Simulation summary

β-TiCl3 (P63/mcm) by r2SCAN+rVV10 → atomic volume 24 A^3/atom; vs observed: volume = 24.77 Å³/atom (diffraction)
Y₃ScO₆ (R-3), nonmagnetic calculation by PBE → atomic volume 14 A^3/atom
Li₂Lu₂FeO₅ (Cm) by r2SCAN+U → atomic volume 11 A^3/atom
Ca₂Fe₂RuO₈ (C2) by r2SCAN → atomic volume 12 A^3/atom